DFT results

Compound; Symmetry; System; Method; Result; experiment
ZrTa2Mo3C6 (zirconium tantalum molybdenum carbide); No. 10; (001) plane strained biaxially by +1.6%; PBEsol; "lattice parameter along the a axis 5.509 Å; b-axis lattice constant 3.171 Å; unit-cell edge length c 7.583 Å; calculated density 10.19 g cm⁻³; average distance from each atom to its closest neighbor 2.188 Å; d_min(C–first shell) 2.169 Å"; -
lanthanum lutetium oxide; No. 156; under 4 GPa pressure; PBE; "lattice parameter along the a axis 3.740 Å; unit-cell edge length c 5.884 Å; calculated density 8.431 g cm⁻³; average distance from each atom to its closest neighbor 2.265 Å; d_min(La–first shell) 2.327 Å; longest center-to-vertex distance in the La coordination polyhedron 2.633 Å"; -
SiGe; No. 44; +1.6% [100] uniaxial strain; PBEsol; "lattice parameter along the a axis 3.985 Å; b-axis lattice constant 3.922 Å; unit-cell edge length c 27.46 Å; calculated density 3.897 g cm⁻³; average distance from each atom to its closest neighbor 2.396 Å; d_min(Ge–first shell) 2.396 Å"; -
Cr3SbO7; R3m; -; PBE+U; "lattice parameter along the a axis 8.455 Å; unit-cell edge length c 7.128 Å"; -
Sn4S5Se3; No. 156; (0001) plane strained biaxially by -1%; PBE+D3(BJ); "lattice parameter along the a axis 3.692 Å; unit-cell edge length c 23.84 Å; calculated density 5.145 g cm⁻³; average distance from each atom to its closest neighbor 2.624 Å; d_min(S–first shell) 2.588 Å; longest center-to-vertex distance in the S coordination polyhedron 2.595 Å"; -
PdPtGeSi; No. 6; (100) plane strained biaxially by -1.5%; PBE; "lattice parameter along the a axis 5.813 Å; b-axis lattice constant 3.584 Å; unit-cell edge length c 6.060 Å; calculated density 10.58 g cm⁻³; average distance from each atom to its closest neighbor 2.463 Å; d_min(Si–first shell) 2.430 Å"; -
Hf2Ta2Fe2C; I-4m2; -; PBE; "lattice parameter along the a axis 8.355 Å; unit-cell edge length c 11.94 Å"; -
rhodium germanide; No. 62; -; PBE; "lattice parameter along the a axis 5.712 Å; b-axis lattice constant 3.346 Å; unit-cell edge length c 6.487 Å; calculated density 9.404 g cm⁻³; average distance from each atom to its closest neighbor 2.493 Å; d_min(Ge–first shell) 2.493 Å"; a = 5.704, b = 3.215, c = 6.504 Å (orthorhombic MnP-type, Pnma setting, single crystal X-ray diffraction, on the paper's own axes), density = 9.7 g/cm³ (experimental, not X-ray)